Calculated properties

HSE06+D3 run on C8H9NOS [P-1, No. 2], under an applied pressure of 1.5 GPa finished: volume per atom = 9 Å3/atom [experimental value: C8H9NOS (P-1) at ambient pressure: volume = 10.35 Å³/atom (223 K, diffraction)]
DFT (r2SCAN) run on TaCrN2 [Cm, No. 8] finished: volume per atom = 10 Å3/atom